First-principles data

compound & symmetry & system & functional & remark & result & measured \\
\hline
B2C2Y & P4/mbm & (100) slab, top layer Y, then B and, on the other side, top layer B, then C & r²SCAN & - & mean surface energy γ 2.42 J/m²; isotropic part of the mean tensile surface stress 0.2 N/m & - \\
Cl4GeMn & C2/m & - & r2SCAN+U+rVV10 & - & V/N 24.1 A^3/atom & - \\
rubidium lithium molybdate & Cc & F_O center, Wyckoff 4a (0.24, 0.21, 0.57), at the chemical potential limit that most favors the defect & r2SCAN with HSE06 band edges & - & charge-state +1 formation energy (EF at the VB maximum) -2.15 eV; charge-state 0 formation energy (EF at the VB maximum) 1.77 eV; charge-state -1 formation energy (EF at the VB maximum) 7.24 eV & - \\
Mg4O9W2 & C2/c & (100) slab, top layer Mg2O, then 2 O and W2O2, from the bulk band edges & HSE06 & - & electron affinity 1.57 eV & - \\
Al2HfO5 & Cmcm & V_O center, Wyckoff position 8f (0, 0.31, 0.56), at the chemical potential limit most favorable to the defect & r2SCAN with HSE06 band edges & further charges may be stable & charge-state +2 formation energy (EF at the VB maximum) -8.41 eV; charge-state +1 formation energy (EF at the VB maximum) -3.13 eV; charge-state 0 formation energy (EF at the VB maximum) 1.82 eV & - \\
Ir2La3 & R-3 & V_Ir⁰ center, iridium-rich environment & r²SCAN & - & ΔEf without atomic relaxation 1.77 eV & - \\
Cu2O14Sr9Zn4 & C2/m & Li_Zn center, 4i site at (0.39, 0, 0.8) & r2SCAN with HSE06 band edges & further charges may be stable & acceptor level (0/-) above Ev 0.89 eV; acceptor level (0/-) below Ec 2.75 eV & - \\
AgZnGaTe3 & Cm & V on Zn's site, in the growth that favours it most & r2SCAN+rVV10 with HSE06 band edges & - & charge-state +1 formation energy (EF at the VB maximum) 0.93 eV; charge-state 0 formation energy (EF at the VB maximum) 1.12 eV; charge-state -1 formation energy (EF at the VB maximum) 2.48 eV & - \\
ottemannite tin sesquisulfide & - & - & r2SCAN+rVV10 & - & ΔEf -0.52 eV atom⁻¹ & formation enthalpy -254 kJ/mol (at 298 K, by Knudsen effusion) \\
Ga2O3 & - & Cl migration by the interstitial mechanism, β-phase, charge -1 & r²SCAN & this method missed its lab check & ΔEm ([0 1 0] direction) 0.21 eV & - \\
N3Sc2Ti2 & C2/m & (001) slab, top layer Ti, then N & r²SCAN & - & outward shift δz of outer Ti atoms with respect to mid-slab -0.12 Å & - \\
CrLa2S6Sc & P2_1/c & (001) slab, top layer a half layer of La2S2, then 2 S, ScCr, 2 S and La2S2 & r²SCAN & - & outward shift δz of outer La atoms with respect to mid-slab -0.43 Å; outward shift δz of outer S atoms with respect to mid-slab 0.09 Å & - \\